* InZn$_2$N (R$\bar{3}$m): LDA calculated bandgap energy 0.00 eV
* LiCa4Ga3N6 (Im-3m): PBEsol calculated smallest direct gap 1.322 eV
* LiSeAsS (Pm): PET-OMAD-S (machine-learned potential) K$_0$ 34 GPa
* ordered ScSb$_{0.2}$P$_{0.8}$ (Immm): r2SCAN heat of formation -1.55 eV atom⁻¹
* MoLi$_2$Br$_6$ (R$\bar{3}$): rVV10 heat of formation -1.27 eV atom⁻¹
* ordered HgS$_{0.8}$Se$_{0.2}$ (Imm2): Stillinger-Weber (force field) K$_0$ 65 GPa
* Pb$_2$Se$_3$ (R$\bar{3}$m): mBEEF average DOS within approximately ±0.2 eV of the Fermi level 0.542 states/eV per atom
* SnCu$_2$S$_3$ (Imm2): PBEsol (remark: without LO-TO splitting) top zone-centre optical mode 341 cm^-1
* NiGe (P2$_1$3): revTPSS mean atomic volume 12.6 A^3/atom; vs lab value: NiGe (Pnma): volume = 13.40 Å³/atom (diffraction)
* 3R-MoS$_2$: B1WC calculated bandgap energy 1.64 eV
* KNaSe (F$\bar{4}$3m): HSE06 calculated smallest direct gap 2.953 eV
* Au$_2$Pd$_3$Ti (Cmmm): EAM (force field) Hill shear modulus 34.10 GPa, VRH Young's modulus 95.34 GPa, VRH Poisson's ratio 0.398, longitudinal sound speed in the polycrystalline material 3.930 km/s, v$_t$ (polycrystal) 1.617 km/s, Debye temperature from elastic wave velocities 215.6 K
* Mg2Ga2O5 (R3m): PBEsol calculated smallest direct gap 2.451 eV
* V3Cr2W7 (Immm), +3.6% biaxial strain in the (100) plane: r2SCAN min. optical phonon freq. at Γ (imag. as negative) 107.5 cm^-1
* HfGd$_3$O (P$\bar{4}$m2): HSE06 calculated bandgap energy 0.00 eV
* Ir2In2B (Immm), at 3 GPa: AM05 calculated bandgap energy 0.00 eV